{"compound": "Sm2Ti2O5S2", "space_group": "I4/mmm", "system": "on the r2SCAN structure", "method": "r²SCANh", "remark": "4f levels left out", "calculated band gap [eV]": 1.84, "observed": "band gap = 2.0 eV"}
{"compound": "KEuGeS4", "space_group": "P2_1", "method": "r2SCAN", "mean atomic volume [Å3/atom]": 26.4, "observed": "volume = 25.33 Å³/atom (167 K, diffraction)"}